Calculated properties

When LiPb2O6I in Fm-3m (+3% biaxial strain in the (111) plane) is calculated with PBEsol, the CBM effective mass is 0.86 m_e.

When ω-Ta is calculated with PBEsol, the min. optical phonon freq. at Γ (imag. as negative) is -114.2 1/cm.

When Mg₄CdZnO₆ in P3̄m1 is calculated with PBE, the calculated minimum direct energy gap is 1.896 eV.

When a two-dimensional structure of TiVSe₂Te₂ (in-plane ε_xx = ε_yy = +1%) is calculated with PBEsol, the avg. NN distance r_NN is 2.562 Å, the height difference Δz between the highest and lowest atoms is 3.286 Å, the minimum first-shell coordination distance d_min of Ti is 2.492 Å and the maximum first-shell bond length around titanium is 2.772 Å.

When KSnAsCl₂ in P6̄m2 is calculated with PBE, the atomic volume is 33.4 A^3/atom.

We ran MS2 on Cu2Bi in P63/mmc (at 6 GPa) and found that its calculated bandgap energy is 0.00 eV.

We ran PBEsol on CsHgAs₃O₆ in R3 and found that its atomic volume is 20.0 A^3/atom.

When Pt₂PdNiSi₄ in Pm (biaxial ε_∥ = +1%, (001) plane) is calculated with PBEsol, the atomic volume is 14.2 A^3/atom.

When La₂ScRuO₆ in P4/mmm is calculated with PBEsol, the atomic volume is 12.5 A^3/atom.

When Ga3AlAs3Bi in Amm2 is calculated with PBEsol, the atomic volume is 24.8 A^3/atom.

We ran PBEsol on B4N3P in Cm (+1.5% biaxial strain in the (001) plane) and found that its atomic volume is 7.4 A^3/atom.

When Ta₂Nb₂V₂C₅N in Pm (biaxial ε_∥ = -2%, (001) plane) is calculated with PBEsol, the atomic volume is 10.7 A^3/atom.

When a two-dimensional structure of MgI₂ is calculated with HSE06, the electron affinity χ is 2.42 eV.

We ran HSE06@PBE on SnSiO₄ in C2 and found that its calculated minimum direct energy gap is 4.519 eV.

We ran PET-OMAD-S (machine-learned potential) on Ti3Hf3N8 in Imm2 and found that its heat of formation is -1.62 eV/atom.

We ran EAM (force field) on W₃Ta₄ in R3̄m (remark: doubtful: it relaxed to a cell whose proportions differ from the given one's by over 8%) and found that its c11 is 208.3 GPa, its c12 is 118.7 GPa, its c13 is 75.63 GPa, its c33 is 243.9 GPa and its c44 is -27.13 GPa.

We ran PBEsol on ScCu2InO4 in C2/m (remark: doubtful) and found that its hole effective mass m_h* harmonically averaged over directions is 3.346 m_e.

When Ti3B2Si in P63/mmc (-0.8% biaxial strain in the (0001) plane) is calculated with PBE, the atomic volume is 13.0 A^3/atom.

When NbW₂CN₂ in Cm is calculated with rev-vdW-DF2, the near-Fermi-level density of states (DOS, window half-width ≈ 0.2 eV) is 0.311 states/eV per atom.

We ran r2SCAN on VTa2NbC4 in Pmm2 (-1.5% uniaxial strain along [100]) and found that its a-axis lattice constant is 3.078 Å, its lattice constant b is 4.413 Å, its c-axis length is 6.264 Å, its mass per unit volume is 10.81 g cm⁻³, its avg. NN distance r_NN is 2.172 Å and its minimum first-shell coordination distance d_min of C is 2.152 Å.

When rhodochrosite (MnCO₃) (biaxial ε_∥ = -1.5%, (101̄0) plane) is calculated with PBE (remark: doubtful), the hole effective mass m_h* harmonically averaged over directions is 3.379 m_e.

We ran PBE0 on MnPS₃ in C2/m and found that its calculated minimum direct energy gap is 3.583 eV and its largest local spin magnetic moment μ_spin is 4.445 μ_B. Experiment gives it a band gap of 3.0 eV (monoclinic) and an ordered moment of 4.43 μB (for Mn, by neutron diffraction).

When AlB3N3P in Pmm2 is calculated with PBE+D3(BJ), the min. optical phonon freq. at Γ (imag. as negative) is -144.1 1/cm.

When ZrSiGe₂ in R3m is calculated with PBEsol, the calculated bandgap energy is 0.00 eV.

We ran PBE on Zr3SnO8 in I-42m and found that its atomic volume is 11.7 A^3/atom.

When alpha-quartz GeO2 in P3121 is calculated with GLLB-SC, the calculated bandgap energy is 6.28 eV. In experiments on it, the band gap is 6.6 eV (hexagonal, quartz type).

We ran GFN1-xTB (tight binding) on VN in Fm3̄m and found that its atomic volume is 8.3 A^3/atom. In the lab, it shows a volume of 8.82 Å³/atom (293 K, diffraction).

We ran PBEsol on Pb7SSe3Te3 in Cm and found that its atomic volume is 30.2 A^3/atom.

We ran PBE+D3(BJ) on CuBiCl4 in C2/m and found that its atomic volume is 25.3 A^3/atom.

When a two-dimensional structure of HSnPO₃ (ε_yy = +2.25%, other strain components zero, y in-plane and ⊥ shortest lattice vector) is calculated with PBEsol, the hole effective mass m_h* harmonically averaged over directions is 1.451 m_e, the total energy per atom referenced to zero strain is 0.044 meV per atom and the uniaxial membrane stress (negative in compression) is 0.291 N/m.

We ran LDA on GaAlO₃ in R3̄ and found that its heat of formation is -2.94 eV/atom.

We ran PBE on Sr₂HfSnO₆ in P4/mmm (at 16 gigapascals) and found that its a-axis lattice constant is 4.022 Å, its c-axis length is 7.989 Å, its mass per unit volume is 7.303 g cm⁻³, its avg. NN distance r_NN is 2.162 Å, its minimum first-shell coordination distance d_min of Sn is 1.977 Å and its maximum first-shell bond length around tin is 2.011 Å.